CdHgZn2Se4 (P-42m)
functional: MACE-MPA-0 (machine-learned potential)
modulus of rigidity (Hill average): 17.29 GPa
VRH-averaged elastic modulus E: 46.19 GPa
C11: 57.95 GPa
C12: 39.81 GPa
C13: 40.85 GPa
C33: 63.37 GPa

indium niobate (InNbO4) (Pnc2)
functional: r2SCAN meta-GGA
mean atomic volume: 12.2 Å3/atom
experiment: InNbO4 (P2/c): volume = 11.96 Å³/atom (diffraction)

Lu3FeSb (Pm-3m)
functional: r2SCAN meta-GGA
mean atomic volume: 24.5 Å3/atom

BaMgAg2Ga (Imm2)
functional: PET-MAD-S 1.6 (machine-learned potential)
remark: doubtful: it relaxed to a cell whose proportions differ from the given one's by over 8%
compression modulus: 47 GPa

FeAu2Cu (P4/mmm)
functional: DFT (PBEsol)
compression modulus: 173 GPa

α-quartz SiO2 (P3221), at 1.5 GPa
functional: DFT (PBEsol)
compression modulus: 40 GPa
experiment: SiO2 (quartz, P3121) at ambient pressure: bulk modulus = 36 GPa (298 K)

Pt8NiAg (P2/m)
functional: EAM (force field)
transverse wave speed cT in a polycrystalline solid: 1.835 km s⁻¹
Debye temperature from elastic constants: 251.8 K

LaLuNb2O8 (Cm)
functional: PET-MAD-S 1.6 (machine-learned potential)
mean atomic volume: 13.2 Å3/atom

BaP2 (I41/amd)
functional: HSE06 hybrid DFT
remark: doubtful
near-Fermi-level density of states (DOS, window half-width ≈ 0.2 eV): 0.223 states/eV per atom

ThOHBr (R-3m)
functional: r²SCAN+D3(BJ)
remark: without LO-TO splitting
maximum zone-center phonon frequency (no LO-TO splitting): 1295 cm-1

Ag2HgGeS2Te2 (C2)
functional: MACE-MPA-0 (machine-learned potential)
mean atomic volume: 28.3 Å3/atom

GaAl3AsSb3 (P3m1), [0001] axis strained uniaxially by -1.2%
functional: r2SCAN meta-GGA
average lateral strain: 0.233 %

wurtzite zinc oxide, (10-10) plane strained biaxially by +0.8%
functional: HSE06 hybrid DFT
theoretical direct gap Eg,dir: 2.294 eV
experiment: unstrained ZnO (P63mc): band gap = 3.2 eV (300 K)

KSbTe2 (R3m)
functional: PET-OMat-S (machine-learned potential)
modulus of rigidity (Hill average): 12.22 GPa
VRH-averaged elastic modulus E: 31.53 GPa
C11: 42.35 GPa
C12: 17.04 GPa
C13: 17.08 GPa
C33: 38.81 GPa

potassium metatitanate (K2TiO3) (Imm2)
functional: optB88-vdW
ΔHf: -2.78 eV/atom
experiment: K2TiO3 (Cmcm): formation enthalpy = -1610 kJ/mol

AuIrSe2 (R-3m), using the AuIrS2 cell parameters
functional: DFT (PBEsol)
theoretical direct gap Eg,dir: 1.299 eV

NbNiAl (F-43m)
functional: TM
ΔHf: -0.29 eV/atom

HgCu4 (I4/m), [110] axis strained uniaxially by +2%
functional: r²SCAN+SOC
near-Fermi-level density of states (DOS, window half-width ≈ 0.2 eV): 0.275 states/eV per atom

Ba2AlGeP (P21/m)
functional: HLE17
remark: doubtful: the gap is so narrow that the bands may be inverted
hole eff. mass (directional harmonic avg.): 0.248 m₀

ScLuTe3 (Cmc21)
functional: rVV10
remark: without LO-TO splitting
maximum zone-center phonon frequency (no LO-TO splitting): 221 cm-1

Zr3PtGa5 (P-62m)
functional: PET-OMat-S (machine-learned potential)
ΔHf: -0.65 eV/atom

H2HgF4 (C2/m)
functional: optB88-vdW
lowest q = 0 optical phonon frequency ν_opt (minus sign if imaginary): 97.09 cm-1

Ag2HgGeSe4 (I-42m)
functional: DFT (PBEsol)
remark: without LO-TO splitting
maximum zone-center phonon frequency (no LO-TO splitting): 271 cm-1

InAlN2 (R-3m), P = 7.5 GPa
functional: HSE06 hybrid DFT
theoretical band gap Eg: 3.43 eV
experiment: Al0.5In0.5N (alloy, wurtzite, P63mc): optical gap = 2.56 eV (film, sputtered on sapphire, degenerate n-type 10^20-10^21 cm-3, Burstein-Moss shifted)

YZrCu2Ge2 (P-6m2)
functional: DFT-LDA
near-Fermi-level density of states (DOS, window half-width ≈ 0.2 eV): 0.338 states/eV per atom

Pt4Si3Ge (Pm)
functional: SevenNet-0 (machine-learned potential)
mean atomic volume: 15.9 Å3/atom

MgBe3O4 (Cm)
functional: DFT (PBEsol)
modulus of rigidity (Hill average): 84.14 GPa
VRH-averaged elastic modulus E: 218.3 GPa
Γ-point frequency of the computational cell's topmost phonon branch: 870.4 cm-1
alloy formation enthalpy from the P63mc parent compounds BeO and MgO: 135.2 meV/atom
polycrystalline Poisson's ratio ν (Hill average): 0.297
longitudinal acoustic velocity (polycrystalline average): 9.934 km s⁻¹

Pb4Se3S (Cm), using the Sn4Se3S cell parameters
functional: r²SCANh
theoretical direct gap Eg,dir: 1.916 eV

IrAu2 (I4/mmm)
functional: MS0
near-Fermi-level density of states (DOS, window half-width ≈ 0.2 eV): 1.078 states/eV per atom
mean magnitude of the group velocity on the Fermi surface: 3.327 10⁵ m/s
spin polarisation in the vicinity of the Fermi level: -0.89 %
largest local magnetic moment (spin contribution): 0.149 Bohr magnetons

Mo6AlGe (Pm-3)
functional: DFT (PBEsol)
near-Fermi-level density of states (DOS, window half-width ≈ 0.4 eV): 0.460 states/eV per atom
modulus of rigidity (Hill average): 132.2 GPa
VRH-averaged elastic modulus E: 337.0 GPa
Γ-point frequency of the computational cell's topmost phonon branch: 353.1 cm-1
polycrystalline Poisson's ratio ν (Hill average): 0.275
longitudinal acoustic velocity (polycrystalline average): 6.704 km s⁻¹

Al3PSb2 (P3m1)
functional: TASK
theoretical band gap Eg: 1.20 eV

Ta4WCr (P4/mmm)
functional: HSE06 hybrid DFT
near-Fermi-level density of states (DOS, window half-width ≈ 0.4 eV): 0.820 states/eV per atom